As measured, Bi2Te2S (R-3m) has a volume of 32.29 Å³/atom (diffraction). LDA predicts that Bi₂Te₂S [R3̄m, no. 166] has a volume of 29.9 Å³ per atom.
PBEsol gives Bi₂Sb₂S₃Te₃ [Cm, no. 8] a volume of 28.7 Å³ per atom.